DFT results

Calculations on the neutral Vac_Se defect (next to 3 Ti) in WTiSe4 [P-6m2] (24-atom cell) with rev-vdW-DF2 yield a near-Fermi-level density of states (DOS, window half-width ≈ 0.4 eV) of 0.296 states/eV per atom.
Calculations on beta-LiAl [Fd-3m] with PW91 yield a near-Fermi-level density of states (DOS, window half-width ≈ 0.4 eV) of 0.182 states/eV per atom.
Calculations on HfZr2N3 [P-3m1] with DFT-PBEsol yield a near-Fermi-level density of states (DOS, window half-width ≈ 0.4 eV) of 0.320 states/eV per atom.
With BLYP, we obtain for RuSi2 [Fm-3m] a near-Fermi-level density of states (DOS, window half-width ≈ 0.4 eV) of 0.639 states/eV per atom.
With DFT-r2SCAN, we obtain for the Ag_Cu defect in Au2CuSn3 [P6_3/mcm] (25% Ag) a near-Fermi-level density of states (DOS, window half-width ≈ 0.4 eV) of 0.336 states/eV per atom.
Calculations on Cd2NF [R-3m] with DFT-PBEsol (remark: doubtful) yield a near-Fermi-level density of states (DOS, window half-width ≈ 0.4 eV) of 0.130 states/eV per atom.
With DFT-PBE, we obtain for the neutral N_i defect in WC-type tantalum mononitride (36-atom cell) a near-Fermi-level density of states (DOS, window half-width ≈ 0.4 eV) of 0.106 states/eV per atom.
Calculations on a sheet of Nb4S4TeSe3 with DFT-PBEsol yield a near-Fermi-level density of states (DOS, window half-width ≈ 0.4 eV) of 0.679 states/eV per atom and an E_mix (reference: NbSSe and NbSTe sheets of the same type) of 3.182 meV atom⁻¹.
As measured, Ru2FeSn (Fm-3m) has an ordered moment of 3.16 μB (for Fe, 15 K, neutron powder diffraction). Calculations on L21 Ru2FeSn with AM05 yield a near-Fermi-level density of states (DOS, window half-width ≈ 0.4 eV) of 0.819 states/eV per atom, a spin polarization P close to the Fermi level of 24.64 % and a largest on-site spin moment of 3.065 μB.
Calculations on the Ga_Si defect (3-fold site) in Si2CGe [P6_3mc] (25% Ga) with DFT (LDA) yield a near-Fermi-level density of states (DOS, window half-width ≈ 0.4 eV) of 0.143 states/eV per atom.
With DFT-PBEsol, we obtain for Nb substituting for Ta in Ta [Im-3m] (1 in 32) a near-Fermi-level density of states (DOS, window half-width ≈ 0.4 eV) of 1.306 states/eV per atom.
With r2SCAN+rVV10, we obtain for TiMoS4 [P-1] a near-Fermi-level density of states (DOS, window half-width ≈ 0.4 eV) of 0.533 states/eV per atom.
Calculations on Ti4Si3Ge [Fmmm] with DFT-PBE yield a near-Fermi-level density of states (DOS, window half-width ≈ 0.4 eV) of 0.622 states/eV per atom.
Calculations on Ti3NbN4 [Cmmm] with DFT (LDA) yield a near-Fermi-level density of states (DOS, window half-width ≈ 0.4 eV) of 0.441 states/eV per atom.
Calculations on the neutral Vac_Sn defect (site 4 of 4) in SiSn [P1] (32-atom cell) with DFT-PBE yield a near-Fermi-level density of states (DOS, window half-width ≈ 0.4 eV) of 0.190 states/eV per atom.
Calculations on LiAg [R-3m] with DFT-PBEsol yield a near-Fermi-level density of states (DOS, window half-width ≈ 0.4 eV) of 0.288 states/eV per atom.
With PBE+D3(BJ), we obtain for the neutral Vac_Ta defect in TaMoS2Se2 [P3m1] (24-atom cell) (remark: doubtful: the average over energy may be far from the value at the Fermi level itself, and can even change the other way) a near-Fermi-level density of states (DOS, window half-width ≈ 0.4 eV) of 0.256 states/eV per atom.
Calculations on the Al_Si defect (site 1 of 2) in 6R-calcium disilicide (6.25% Al) with DFT-PBEsol yield a near-Fermi-level density of states (DOS, window half-width ≈ 0.4 eV) of 0.204 states/eV per atom.
With optB86b-vdW, we obtain for the Al_Ge defect in tungsten digermanide (WGe2) [I4/mmm] (1 in 18) a near-Fermi-level density of states (DOS, window half-width ≈ 0.4 eV) of 0.272 states/eV per atom.
In experiments on BaCoO3 (P63/mmc), the ordered moment is 0.53 μB (for Co, by neutron diffraction, on a powder). With DFT-r2SCAN, we obtain for hexagonal barium cobaltite a near-Fermi-level density of states (DOS, window half-width ≈ 0.4 eV) of 0.377 states/eV per atom, a spin polarization P close to the Fermi level of -93.64 % and a largest on-site spin moment of 0.798 μB.
Calculations on the N_O defect (site 4 of 4) in Pt2PbO4 [P-1] (12.5% N) with DFT-PBEsol yield a near-Fermi-level density of states (DOS, window half-width ≈ 0.4 eV) of 0.343 states/eV per atom.
Calculations on NbW2MoS8 [Pmm2] with GFN1-xTB (tight binding) yield a near-Fermi-level density of states (DOS, window half-width ≈ 0.4 eV) of 0.317 states/eV per atom.
With DFT-PBEsol, we obtain for a neutral Si-on-Ge antisite in Ir4SiGe3 [R3] (32-atom cell) a near-Fermi-level density of states (DOS, window half-width ≈ 0.4 eV) of 0.202 states/eV per atom.
Calculations on the neutral Vac_C defect in silicon carbide (SiC) [P6_3/mmc] (36-atom cell) with GFN1-xTB (tight binding) yield a near-Fermi-level density of states (DOS, window half-width ≈ 0.4 eV) of 0.144 states/eV per atom.
Calculations on NiPtPdAu [Cm] with revPBE (remark: doubtful: the average over energy may be far from the value at the Fermi level itself, and can even change the other way) yield a near-Fermi-level density of states (DOS, window half-width ≈ 0.4 eV) of 1.276 states/eV per atom and a spin polarization P close to the Fermi level of -49.89 %.
Calculations on a neutral Na vacancy in NaLiAg6 [C2/m] (32-atom cell) with DFT-PBEsol yield a near-Fermi-level density of states (DOS, window half-width ≈ 0.4 eV) of 0.265 states/eV per atom.
Calculations on Li2LaAl [Fm-3m] with DFT-r2SCAN yield a near-Fermi-level density of states (DOS, window half-width ≈ 0.4 eV) of 0.355 states/eV per atom.
With RPBE, we obtain for the neutral H_i defect in BaCuP [P6_3/mmc] (24-atom cell) a near-Fermi-level density of states (DOS, window half-width ≈ 0.4 eV) of 0.209 states/eV per atom.
Calculations on the Pd_Ni defect in nickel trialuminide (NiAl3) [Cmmm] (25% Pd) with DFT-PBEsol yield a near-Fermi-level density of states (DOS, window half-width ≈ 0.4 eV) of 0.394 states/eV per atom.
Calculations on Cd substituting for Mg in MgPd5P [P4/mmm] (1 in 4) with DFT-PBEsol yield a near-Fermi-level density of states (DOS, window half-width ≈ 0.4 eV) of 0.333 states/eV per atom.
Calculations on the neutral O_i defect in CSi7 [Amm2] (32-atom cell) with GFN1-xTB (tight binding) yield a near-Fermi-level density of states (DOS, window half-width ≈ 0.4 eV) of 0.154 states/eV per atom.
With revPBE, we obtain for the N_C defect (next to 4 Si) in TaSi2C2Sn [Imm2] (25% N) a near-Fermi-level density of states (DOS, window half-width ≈ 0.4 eV) of 0.201 states/eV per atom.